[HSE06] AgCd2GaS4 [Pmn21]: computed min. direct gap = 2.25 eV; vs measured: band gap 2.15 eV (300 K)
[HSE06] orthorhombic Dy3S2Cl5 [Pnma, no. 62] (remark: 4f levels left out): computed min. direct gap = 4.45 eV, computed band gap with SOC = 4.30 eV